DFT results

Task: estimate the DFT-HSE06 result for CaTa3ON5 (No. 144) (remark: without LO-TO splitting).
Answer: top optical phonon 925 cm-1

Q: What does DFT-r2SCAN give for ordered CuBSe0.5S1.5 (No. 5) (remark: without LO-TO splitting)?
A: The top optical phonon is 643 cm-1.

Q: What does DFT-r2SCAN give for ScGaAlN3 (No. 9) (remark: without LO-TO splitting)?
A: The top optical phonon is 710 cm-1.

Q: What does r²SCANh give for LiTaSF4 (No. 129) (remark: without LO-TO splitting)?
A: The top optical phonon is 666 cm-1.

Q: What does DFT-r2SCAN give for Zn2Si5O12 (P212121) (remark: without LO-TO splitting)?
A: The top optical phonon is 1231 cm-1.

Task: estimate the DFT-HSE06 result for witherite (BaCO3) (Pnma) (remark: without LO-TO splitting).
Answer: top optical phonon 1567 cm-1
When it is measured, the highest zone-centre phonon is 1520 cm⁻¹ (unpolarised Raman).

Task: estimate the DFT-r2SCAN result for RbBaTiNbO6 (No. 160) (remark: without LO-TO splitting).
Answer: top optical phonon 825 cm-1

Q: What does r²SCAN+rVV10 give for Rb2PdAs2 (No. 63) (remark: without LO-TO splitting)?
A: The top optical phonon is 288 cm-1.

Task: estimate the r²SCAN+U result for CuTa2O6 (No. 12) (remark: without LO-TO splitting).
Answer: top optical phonon 755 cm-1

Q: What does DFT-r2SCAN give for RbTe2O6 (No. 166) (remark: without LO-TO splitting)?
A: The top optical phonon is 761 cm-1.

Task: estimate the DFT-r2SCAN result for ordered Hf0.125Zr0.875O2 (No. 119) (remark: without LO-TO splitting).
Answer: top optical phonon 717 cm-1

Q: What does r²SCANh give for In4Sn2RuSi2O9 (No. 139) (remark: without LO-TO splitting)?
A: The top optical phonon is 868 cm-1.

Task: estimate the DFT-r2SCAN result for BeSiP2 (No. 33) (remark: without LO-TO splitting).
Answer: top optical phonon 606 cm-1

Task: estimate the r²SCAN+U result for MoO(OH) (No. 160) (remark: without LO-TO splitting).
Answer: top optical phonon 2148 cm-1

Task: estimate the DFT-r2SCAN result for cubic HfW2O8 (remark: without LO-TO splitting).
Answer: top optical phonon 1042 cm-1

Q: What does DFT-r2SCAN give for TiGeWO6 (No. 65) (remark: without LO-TO splitting)?
A: The top optical phonon is 888 cm-1.

Task: estimate the HSEsol result for Hg3Ga2S2Cl4 (C2/m) (remark: without LO-TO splitting).
Answer: top optical phonon 389 cm-1

Task: estimate the HSEsol result for BaYTiN3 (No. 15) (remark: without LO-TO splitting).
Answer: top optical phonon 771 cm-1

Q: What does DFT-HSE06 give for Ca3Mg2O2N2 (No. 166) (remark: without LO-TO splitting)?
A: The top optical phonon is 557 cm-1.

Q: What does PBE0 give for Er3Al5O12 (Ia-3d) (remark: without LO-TO splitting)?
A: The top optical phonon is 882 cm-1.

Task: estimate the HSE06+D3 result for Ca2TeBr2 (No. 160) (remark: without LO-TO splitting).
Answer: top optical phonon 253 cm-1

Q: What does DFT-r2SCAN give for LiMgScWN4 (No. 7) (remark: without LO-TO splitting)?
A: The top optical phonon is 884 cm-1.

Task: estimate the r²SCANh result for Zn10Si9P16Te4 (I-4) (remark: without LO-TO splitting).
Answer: top optical phonon 495 cm-1

Task: estimate the DFT-HSE06 result for ZrNbO3N (No. 14) (remark: without LO-TO splitting).
Answer: top optical phonon 823 cm-1

Q: What does DFT-r2SCAN give for Sc2TiO5 (No. 36) (remark: without LO-TO splitting)?
A: The top optical phonon is 746 cm-1.

Task: estimate the r²SCAN+U+rVV10 result for CuAlF5 (No. 15) (remark: without LO-TO splitting).
Answer: top optical phonon 662 cm-1

Q: What does r²SCAN0 give for Ba2Cd(BO3)2 (Ccce) (remark: without LO-TO splitting)?
A: The top optical phonon is 1403 cm-1.

Q: What does r²SCAN+rVV10 give for Sr3LaP3 (R3c) (remark: without LO-TO splitting)?
A: The top optical phonon is 276 cm-1.

Q: What does r²SCANh give for Mg2Ti3O8 (No. 159) (remark: without LO-TO splitting)?
A: The top optical phonon is 772 cm-1.

Q: What does DFT-r2SCAN give for GdW2O6N (Pa-3) (remark: without LO-TO splitting)?
A: The top optical phonon is 1160 cm-1.

Q: What does r²SCANh give for ordered SrHf0.5Zr0.5SeS2 (No. 14) (remark: without LO-TO splitting)?
A: The top optical phonon is 396 cm-1.

Q: What does DFT-r2SCAN give for wurtzite BeO (remark: without LO-TO splitting)?
A: The top optical phonon is 897 cm-1.
Experimentally, it has a highest zone-centre phonon of 1097 cm⁻¹ (bromellite, Raman).